Simulation summary

crystal & space group & experiment & theory & volume [Å3/atom] \\
\hline
Ca$_4$ClIN$_2$ & P$\bar{6}$m2 & - & DFT-r2SCAN & 20.9 \\
Sc2GaN3 & P-3m1 & - & DFT-PBEsol & 10.6 \\
B11 AuTi & - & AuTi (Pm-3m): volume = 17.23 Å³/atom (diffraction) & DFT-r2SCAN & 16.9 \\
TiPtAu & P4/nmm & - & DFT-HSE06 & 16.1 \\